[r2SCAN+U] Ag3V2F14 (R-3m): calculated energy gap = 0.00 eV
[DFT-PBE] UMn4P2 (P4_2/mnm): calculated energy gap = 0.00 eV
[r2SCAN+U] Fe2F7 (P2_1): calculated energy gap = 0.63 eV
[DFT-HSE06] K2PdBr4 (P4/mmm): calculated energy gap = 2.56 eV [measured: optical gap 1.82 eV (single crystal, 8 K, optical absorption)]
[r2SCAN0] SrBeF4 (I4_1/a): calculated energy gap = 11.41 eV
[DFT-r2SCAN] Ba4Cu3WO12 (R-3m): calculated energy gap = 0.73 eV
[DD-r2SCANH] B3P (R-3m): calculated energy gap = 4.51 eV
[DFT-HSE06] Ca2CdSb2 (Pnma): calculated energy gap = 0.77 eV
[GW (G0W0 from r2SCAN)] ZnSc2S4 (Fd-3m), start: r²SCAN: calculated energy gap = 2.07 eV [measured: band gap 2.07 eV (powder, diffuse reflectance)]
[DFT-PBEsol] ThOs2Be2 (I4/mmm): calculated energy gap = 0.00 eV
[DFT-HSE06] SrZrSiO5 (C2/c): calculated energy gap = 6.13 eV
[DFT-r2SCAN] RaGe2 (I4_1/amd): calculated energy gap = 0.00 eV
[DFT-HSE06] KOsF6 (R-3): calculated energy gap = 3.80 eV
[DFT-HSE06] TlSrBr3 (Cmcm): calculated energy gap = 4.46 eV
[DFT-HSE06] orthorhombic BaZn2As2: calculated energy gap = 0.78 eV [measured: BaZn2As2 (tetragonal ThCr2Si2-type (beta), I4/mmm): band gap 0.23 eV (ceramic, four-probe dc conductivity)]
[DFT-PBE] YFe4Al8 (I4/mmm): calculated energy gap = 0.00 eV